First-principles data

According to DFT (PBEsol), cesium palladium iodide (Cs2PdI6) (space group I4/mmm, No. 139) (biaxially strained by -1% in the (001) plane) (remark: without LO-TO splitting) has a highest Γ-point phonon frequency of 213 cm⁻¹.
At the DFT (PBEsol) level, the Ta-Mo-Ru-Co compound Ta4Mo2RuCo (space group R-3m, No. 166) (biaxially strained by -2% in the (0001) plane) shows a length of lattice vector a of 4.358 Å, a cell parameter along the c axis of 22.20 Å, a density ρ of 14.67 g cm⁻³, an average distance from each atom to its closest neighbor of 2.678 Å, a minimum distance from Co to its nearest neighbors of 2.673 Å and a longest Co bond length in the first coordination shell of 2.751 Å.
Experiment gives unstrained K2PdCl4 (P4/mmm) an optical gap of 1.83 eV (single crystal, 8 K, optical absorption). According to HSE06@PBE, K2PdCl4 (space group P4/mmm) (+0.75% biaxial strain in the (001) plane) has a calculated bandgap of 2.98 eV.
At the MACE-MPA-0 (machine-learned potential) level, calcium cadmium oxide (Ca5CdO6) (space group Cm, No. 8) shows a bulk modulus of 80 GPa.
At the PBE+D3(BJ) level, CdCs2O6S2 (space group R-3m, No. 166) shows a calculated Eg (direct) of 3.529 eV.
According to DFT (PBE), alpha-bismuth ferrite (at 7.5 GPa) has a calculated Eg (direct) of 0.851 eV.
According to DFT (PBEsol), B2 cobalt aluminide has a DOS near EF (about ±0.2 eV) of 0.424 states/eV per atom, an average Fermi velocity of 3.221 10⁵ m/s, a ħω_p (directional average) of 4.044 eV and a mean ρ0 × λ over crystal directions of 16.92 10⁻¹⁶ Ω m².
According to DFT (PBEsol), HgMg2S2Se (space group P3m1, No. 156) has a bulk modulus of 55 GPa.